According to GGA-PBEsol, InGa2Al2As5 [I-4m2] has a calculated smallest direct gap of 0.584 eV. At the GGA-PBE level, PbSrSn2O6 [P4mm] shows a CBM effective mass of 0.22 m₀. According to HSE06@PBE, ordered Hf0.4Zr0.6S1.4Se0.6 [P3m1] (+3% (0001) biaxial strain) has a calculated smallest direct gap of 2.101 eV. According to HSEsol, delafossite CuInO2 [R-3m] (+0.75% biaxial strain in the (11-20) plane) has a calculated smallest direct gap of 2.481 eV. According to MACE-MPA-0 (machine-learned potential), VS2 [Pnnm] has an energy per atom referenced to the P42/mnm structure of -17.85 meV per atom. At the vdW-DF-C09 level, MgZn2O3 [I-4m2] ((001)-plane biaxial strain: +2.4%, cell clamped out of plane) shows a strain energy of 11.72 meV per atom and an average of the two in-plane principal stresses (tension taken as positive) of 6.183 GPa. At the DFT-LDA level, ilmenite-type MgSnO3 shows a lowest zone-center optical phonon frequency (negative if imaginary) of 158.8 cm-1, an ε∞ (isotropic average) of 3.808, a static refractive index n(0) averaged over directions of 1.951 and an extraordinary minus ordinary refractive index of -0.091. At the GGA-PBEsol level, PdRu3Si2 [P-3m1] (P = 3 GPa) shows a calculated energy gap of 0.0 eV. According to GGA-PBE, KAgIn2Se4 [I-4] (P = 2 GPa) has a unit-cell edge length a of 7.112 angstrom, a unit cell dimension c of 8.974 angstrom, a ρ of 5.067 g/cc, an average nearest-neighbour interatomic distance of 2.679 angstrom, a minimum first-shell distance around K of 3.169 angstrom and a distance from potassium to the furthest atom in its first coordination sphere of 3.169 angstrom. According to HSE06@PBE, CaIn2ZrO6 [R32] has a calculated smallest direct gap of 4.362 eV. According to MACE-MPA-0 (machine-learned potential), Fe3PtCo [P4mm] has a C44 of 119.1 GPa. According to GGA-PBEsol, GaAlInP3 [P3m1] has a directionally averaged hole effective mass (harmonic mean) of 0.248 m₀, a polycrystalline shear modulus in the Voigt-Reuss-Hill approximation of 41.48 GPa, an E_Hill of 105.7 GPa, a C11 of 140.3 GPa and a C12 of 49.70 GPa. According to GGA-PBE, hexagonal CsMgCl3 [P6_3/mmc] (-1.5% (0001) biaxial strain) has a (0001) out-of-plane strain of 0.244 %. According to MACE-MPA-0 (machine-learned potential), CoNiSn2 [Pmm2] (remark: doubtful: it relaxed to a cell whose proportions differ from the given one's by over 8%) has a C11 of 124.6 GPa, a C12 of 113.2 GPa, a C13 of 72.13 GPa, a C33 of 251.3 GPa and a C44 of -9.26 GPa. According to vdW-DF-C09, InGaN2 [P3m1] (at 8 GPa) (remark: without LO-TO splitting) has an ω_max(Γ) of 683 cm-1. According to GGA-PBEsol, ordered Si0.5Ge0.125Sn0.375 [P2] (+2.25% [001]/[010] shear strain) has a density of states within about 0.2 eV of the Fermi energy of 0.044 states/eV per atom, a strain energy of 1.836 meV per atom and a tangential stress of 1.036 GPa. In the lab, Ca3SnO (Pm-3m) shows a volume of 22.59 Å³/atom (diffraction). According to GGA-PBEsol, antiperovskite Ca3SnO [Pm-3m] has an atomic volume of 22 A^3/atom. According to GGA-PBE, In2ScAlO6 [P4/mmm] has a ρ of 5.557 g/cc, an average nearest-neighbour interatomic distance of 2.053 angstrom, a unit-cell edge length a of 3.925 angstrom, a unit cell dimension c of 7.711 angstrom and an In-site bond length averaged over the 12 nearest neighbours of 2.760 angstrom. According to GGA-PBE, VNb2GeSi5 [I4mm] has a calculated energy gap of 0.0 eV. At the GGA-PBE level, Mo2CoAl [F-43m] (remark: doubtful) shows a density of states within about 0.2 eV of the Fermi energy of 0.562 states/eV per atom. According to SevenNet-0 (machine-learned potential), B1 NbC (+1.6% (001) biaxial strain) has a lowest zone-center optical phonon frequency (negative if imaginary) of 320.8 cm-1. According to GLLB-SC, ordered W0.5Mo0.5Te2 [P-6m2] (+3% (0001) biaxial strain) has a CBM effective mass of 0.69 m₀. According to rev-vdW-DF2, NiMn [Amm2] (at 5 GPa) has a density of states within about 0.4 eV of the Fermi energy of 1.302 states/eV per atom and a highest spin magnetic moment among all atomic sites of 1.932 μ_B. At the GFN1-xTB (tight binding) level, WMoS2Se2 [Pm] (-1.5% biaxial strain in the (001) plane) (remark: doubtful: it relaxed to a cell whose proportions differ from the given one's by over 8%) shows a CBM effective mass of 0.77 m₀. According to DFT-LDA, PtBi [Pm-3m] has a density of states within about 0.2 eV of the Fermi energy of 0.424 states/eV per atom. According to rev-vdW-DF2, MgSn3O4 [Amm2] has an E_form of -1.7 eV/atom. According to r²SCAN, FeSbO4 [F222] (+1.6% biaxial strain in the (100) plane) has an atomic volume of 13 A^3/atom. At the DFT-LDA level, CaGa2Se4 [I-4] shows a CBM effective mass of 0.23 m₀. According to GGA-PBE, a sheet of VSe2 (using the NbSe2 cell parameters) has an EA of 5.3 eV. At the GFN1-xTB (tight binding) level, ordered Sn0.0625Ge0.0625Si0.875 [P-42m] shows an atomic volume of 23 A^3/atom. At the GGA-PBE level, LaYRh6Sn4 [P6/mmm] shows an atomic volume of 20 A^3/atom. At the MACE-MPA-0 (machine-learned potential) level, Cs2ReCl6 [Fm-3m] shows a bulk modulus K of 9 GPa.